DFT (r2SCAN) gives fcc Ag (at 10 GPa) a volume of 16.0 Å³ per atom. In experiments on Ag (Fm-3m) at ambient pressure, the volume is 16.87 Å³/atom (diffraction). HSE06@PBE predicts that CdGa2Se4 (I-4) (on the lattice of CdGa2S4) has a calculated smallest direct gap of 2.433 eV. Experimentally, unstrained CdGa2Se4 (I-4) has a smallest direct gap of 2.41 eV (direct, optical absorption).